First-principles data

Crystal; Space group; System; Method; Result; lab value
ordered Y₂Se₀.₅S₂.₅; P1̄, no. 2; -; DFT (r2SCAN); "highest zone-centre vibration of the computed cell 308.8 cm⁻¹; energy of mixing from Y2Se3 and Y2S3 in the C2/c structure -4.067 meV/atom"; -
MnTe; Cmc21; +2.4% uniaxial strain along [100]; PBE0-1/3; "highest zone-centre vibration of the computed cell 190.2 cm⁻¹; largest spin moment on one atom 4.677 μB; energy relative to the unstrained cell 2.097 meV/atom; uniaxial stress, positive in tension 0.861 GPa"; unstrained MnTe (hexagonal NiAs type, P63/mmc): ordered moment = 4.8 μB (for Mn, neutron diffraction)
ZrScAg2Ga2; C2/m; -; PET-OMat-S (machine-learned potential); "highest zone-centre vibration of the computed cell 236.7 cm⁻¹; energy of mixing from ScAgGa and ZrAgGa in the P63/mmc structure 1.962 meV/atom"; -
zinc-blende indium nitride; -; -; DFT-PBEsol; highest zone-centre vibration of the computed cell 560.5 cm⁻¹; -
1T-titanium disulfide; P3̄m1, no. 164; -; r2SCAN+D3(BJ); highest zone-centre vibration of the computed cell 380.1 cm⁻¹; -
Pb2Sn2Se2STe; Pmmm; -; DFT (r2SCAN); highest zone-centre vibration of the computed cell 148.9 cm⁻¹; -
Cs₂BaSrCl₆; P4/m, no. 83; -; BEEF-vdW; highest zone-centre vibration of the computed cell 218.9 cm⁻¹; -
LuAgO; P4/nmm, no. 129; -; DFT-PBEsol; highest zone-centre vibration of the computed cell 627.4 cm⁻¹; -